Simulation summary

Task: estimate the PET-MAD-S 1.6 (machine-learned potential) result for tetragonal Mg5Cd2O7 [I4/mmm] (+1.5% biaxial strain in the (001) plane).
Answer: V/N 10.9 Å^3/atom

Q: What does SevenNet-0 (machine-learned potential) give for δ-MoN [P63mc]?
A: The V/N is 10.2 Å^3/atom.
In experiments on it, the volume is 10.01 Å³/atom (diffraction).